Simulation summary

r²SCAN gives AgCuScAlS4 [I-4] a volume of 20.9 Å³/atom.
HSE predicts that NbTiSb [P4/nmm, #129] has a volume of 18.7 Å³/atom.
GGA-PBEsol gives NiAs-type BaO [P63/mmc, #194] a formation energy of -2.64 eV/atom. In experiments on BaO (Fm-3m), the formation enthalpy is -133 kcal/mol (291 K).
PBEsol+U predicts that Cu2Ga2O5 [R3m, #160] has a volume of 10.8 Å³/atom.
HSE predicts that HfTiTaSn [P4mm, #99] (remark: without LO-TO splitting) has a highest zone-center phonon frequency of 247 cm-1.
HSE predicts that Cs3K3Br2ClI3 [Cm] has a computed band gap of 4.82 eV.
HSE predicts that Al4SbAs3 [P21, #4] has a computed smallest direct gap of 0.668 eV.
r²SCAN+SOC predicts that B19 TiAu [Pmma, #51] (+1% (001) biaxial strain) (remark: doubtful: the average over energy may be far from the value at the Fermi level itself, and can even change the other way) has a density of states within about 0.2 eV of the Fermi level of 0.744 states/eV per atom.
PBEsol+SOC predicts that CoSn [Cmcm, #63] has a density of states within about 0.4 eV of the Fermi level of 1.113 states/eV per atom.
MS0 predicts that γ′-Ni3Al [Pm-3m] (+1.6% biaxial strain in the (001) plane) has a net magnetic moment of 0.26 μB/atom. Experiment gives unstrained Ni3Al (L12, Pm-3m) a saturation moment per atom of 0.0575 μB.
GGA-PBEsol predicts that InCuAsO4 [I-4, #82] (at the lattice parameters of AgCuAsO4) has a lowest optical phonon at the zone centre (negative if imaginary) of 51.43 cm⁻¹.
vdW-DF3-opt2 predicts that stannite-type Cu2MgSnS4 has a computed smallest direct gap of 0.172 eV. When it is measured, the band gap is 1.6 eV.
r²SCAN predicts that LaYO2F2 [P4mm, #99] has a static dielectric constant of 15.0.
GGA-PBEsol predicts that PbS2 [Fd-3m, #227] has a volume of 25.7 Å³/atom.
DFT-LDA predicts that PbSr3S4 [P4/mmm] has a lowest optical phonon at the zone centre (negative if imaginary) of 44.24 cm⁻¹.
r²SCAN gives TiTaGe2 [Pmmm, #47] a formation energy of -0.28 eV/atom.
PET-OMAD-S+D3(BJ) (machine-learned potential) predicts that InTaO4 [Cmmm, #65] (+3% (001) biaxial strain) has a volume of 12.7 Å³/atom. In experiments on unstrained InTaO4 (P2/c), the volume is 11.98 Å³/atom (diffraction).
SG4 gives CuInSi2O6 [R32, #155] a density of states within about 0.4 eV of the Fermi level of 0.579 states/eV per atom.
PET-OMat-S (machine-learned potential) predicts that Sn4GeTe5 [I4, #79] has a lowest optical phonon at the zone centre (negative if imaginary) of -32.86 cm⁻¹.
r²SCAN+D3(BJ)+SOC predicts that LiAlSiSe4 [I-4, #82] has a volume of 23.5 Å³/atom.
HSE gives Cd2Hg2ZnSe5 [R3m, #160] a volume of 28.0 Å³/atom.
GGA-PBEsol predicts that BaCd2AuZn [I4mm, #107] (at the lattice parameters of BaMg2AuZn) has a density of states within about 0.2 eV of the Fermi level of 0.599 states/eV per atom, a Drude plasma energy (mean over directions) of 5.213 eV, a Drude plasma energy (in the basal plane) of 5.289 eV, a Drude plasma energy (along c) of 5.057 eV, a resistivity times mean free path, ρλ (mean over directions) of 12.28 10⁻¹⁶ Ω m² and a resistivity times mean free path, ρλ (in the basal plane) of 11.48 10⁻¹⁶ Ω m².
HSE predicts that Y2TiIn2 [Immm, #71] has a computed band gap of 0.00 eV.
MEAM (force field) gives Cu a volume of 11.8 Å³/atom. Experimentally, Cu (Fm-3m) has a volume of 11.81 Å³/atom (diffraction).
PET-OMAD-S (machine-learned potential) gives Ga4Se3S5 [P1] a volume of 22.5 Å³/atom.
HISS predicts that Ti5MoN6 [P-3m1] has a density of states within about 0.4 eV of the Fermi level of 0.356 states/eV per atom.
MACE-MPA-0 (machine-learned potential) gives Bi3SbGe2O10 [P1] a shear modulus (Hill average) of 37.34 GPa, a Young's modulus (Hill average) of 88.79 GPa, a highest zone-centre vibration of the computed cell of 756.7 cm⁻¹, an energy of mixing from Bi2GeO5 and Sb2GeO5 in the Cmc21 structure of -4.666 meV/atom, a Poisson's ratio (Hill average) of 0.189 and a longitudinal speed of sound in a polycrystal of 3.694 km/s.
HSE gives Sr2Au3Ge [R-3m] (+1.5% biaxial strain in the (0001) plane, other dimensions held) a computed band gap of 0.00 eV.
SCAN+rVV10 gives HfAuZnIn [F-43m, #216] a density of states within about 0.2 eV of the Fermi level of 0.286 states/eV per atom.
r²SCAN gives Rb2NaKH4 [Cmmm, #65] a lowest optical phonon at the zone centre (negative if imaginary) of -86.40 cm⁻¹.
r²SCAN predicts that ScV3B8 [P6/mmm, #191] has a formation energy of -0.83 eV/atom.
MACE-MPA-0 (machine-learned potential) gives Pt4Ag [I4/m, #87] a formation energy of 0.04 eV/atom.